First-principles data

- Cu₂CdSnSSe₃ [No. 8], +1% strain applied along the [010] axis: DFT (r2SCAN) (remark: without LO-TO splitting) ω_max(Γ) 310 cm-1
- strontium iron oxide Sr₃Fe₂O₅ [No. 71], at p = 2 GPa: DFT-PBEsol electronic density of states near the Fermi level (within about 0.2 eV) 0.476 states/eV per atom, spin polarisation of the electronic states near the Fermi level -69.26 %, highest spin magnetic moment among all atomic sites 2.162 Bohr magnetons; vs lab value: Sr3Fe2O5 (Immm) at ambient pressure: ordered moment 2.76 μB (for Fe, 1.4 K, neutron powder diffraction)
- titanium oxide Ti₃O [No. 167]: DFT-PBEsol cell volume per atom 13 Å3/atom; vs lab value: Ti3O (P-31c): volume 13.72 Å³/atom (diffraction)
- zirconium tin oxide ZrSnO₄ [No. 119], +1.6% isotropic strain within the (001) plane: DFT (r2SCAN) wavenumber of the lowest-lying optical phonon at the Brillouin zone centre (negative if imaginary) 143.8 cm-1, Tr(κL)/3 at 300 K 19.87 W/m-K, κ_lat ⊥ c at 300 K 23.38 W/m-K, phonon thermal conductivity along the c-axis at 300 K 12.85 W/m-K, average lattice thermal conductivity of the isotopically pure crystal at 300 K 20.25 W/m-K
- zinc cadmium phosphide Zn₃CdP₈ [No. 1]: DFT-PBEsol bulk modulus B 73 GPa
- titanium monosulphide [No. 187]: revTPSS electronic density of states near the Fermi level (within about 0.2 eV) 0.168 states/eV per atom, avg. Fermi velocity vF 2.293 10⁵ m/s
- barium strontium lead selenide Ba₂SrPbSe₄ [No. 10]: vdW-DF-cx formation energy -1.9 eV per atom
- gallium(III) antimonide: hybrid DFT (HSE06) calculated energy gap 0.8 eV; vs lab value: band gap 0.7 eV (sphalerite)